How well do first-principles methods describe K2NiF4-type Sr2SnO4 (I4/mmm)?

Lattice constant a: calculated: DFT (PBEsol) 4.063 Å; r2SCAN meta-GGA 4.063 Å; DFT (PBE) 4.118 Å; HSE06 hybrid DFT 4.06 Å | experiment: 4.037 Å (K2MgF4 type); 4.052 Å (K2NiF4 type)
Bulk modulus: calculated: HSE06 hybrid DFT 126 GPa; r2SCAN meta-GGA 126 GPa | experiment: 122 GPa (powder, synchrotron XRD in a diamond anvil cell)
Lattice constant c: calculated: r2SCAN meta-GGA 12.66 Å; HSE06 hybrid DFT 12.61 Å; DFT (PBEsol) 12.55 Å; DFT (PBE) 12.66 Å | experiment: 12.58 Å (K2NiF4 type); 12.53 Å (K2MgF4 type); 12.6 Å (powder XRD)